Simulation summary

| compound | symmetry | case | experiment | theory | ΔHf [eV/atom] |
|---|---|---|---|---|---|
| erbium oxyfluoride | No. 166 | - | - | r²SCAN | -4.27 |
| Ba2CaSeO6 | Fm-3m | - | - | r²SCAN | -2.39 |
| AlNi3LiO5 | No. 12 | - | - | r²SCAN+U | -1.93 |
| BeZnSe2 | No. 122 | - | - | HSE | -0.89 |
| HgCu2GeSe2S2 | No. 5 | - | - | r²SCAN | -0.34 |
| Ba6Hf5S16 | I4/mmm | - | - | r²SCAN+rVV10 | -2.17 |
| Bi3Au2Na3 | No. 63 | - | - | r²SCAN | -0.31 |
| CdHCl3 | P21 | - | - | r²SCAN+rVV10 | -1.10 |
| LiCrC2O6 | No. 148 | - | - | r²SCANh | -1.91 |
| BaAlO4B | No. 14 | - | - | r²SCAN | -3.06 |
| Bi7Ge8IrTe20 | P3m1 | no spin | - | r²SCAN+D4 | -0.13 |
| AuAgI4 | No. 15 | - | - | r²SCAN+rVV10 | -0.14 |
| CaTeO4 | Pbcn | - | - | r²SCAN | -1.99 |
| MgGeTeO6 | No. 150 | - | - | r²SCAN | -1.79 |
| Gd2RbSe6 | No. 71 | - | - | r²SCAN | -1.44 |
| Ga4HgSb4Te | No. 160 | - | - | r²SCANh | -0.26 |
| Bi2BaO5 | No. 63 | - | - | r²SCAN | -1.58 |
| molybdenum trifluoride | No. 167 | - | - | r²SCAN | -2.60 |
| Sn2La4Sb | No. 122 | - | - | r²SCAN | -1.06 |
| niobium dioxide | No. 14 | - | NbO2 (I41/a): formation enthalpy = -794.24 kJ/mol, or -2.7439 eV/atom | r²SCAN | -2.79 |
| In48Li16Na8N | No. 12 | non-spin-polarized | - | r²SCAN | -0.24 |
| TiNaKO3 | No. 15 | - | - | r²SCAN | -2.68 |
| Y3Ca | No. 187 | - | - | r²SCAN+rVV10 | 0.04 |
| PbTi7(CO3)16 | P-1 | - | - | r²SCANh | -1.88 |
| Mn10Ge3Si3 | No. 189 | - | - | r²SCAN | -0.27 |
| Ti4Sr3BaO12 | No. 123 | - | - | r²SCAN | -3.44 |
| PdCaTeO6 | No. 163 | - | - | r²SCANh | -1.50 |
| Tl2Cs3I7 | No. 139 | - | - | r²SCAN | -1.13 |
| ScHf5N3 | C2/m | - | - | r²SCAN | -1.35 |
| NaNbO3 | Pmc21 | - | NaNbO3 (orthorhombic perovskite, Pbcm): formation enthalpy = -1299 kJ/mol (powder, 298 K, oxide melt solution calorimetry with thermochemical cycle) | r²SCAN+rVV10 | -2.80 |
| ZnC2O4 | P21/c | - | formation enthalpy = -984.7 kJ/mol (powder) | r²SCAN | -1.34 |
| Al4Ge2O9HF3 | No. 7 | - | - | r²SCAN | -2.83 |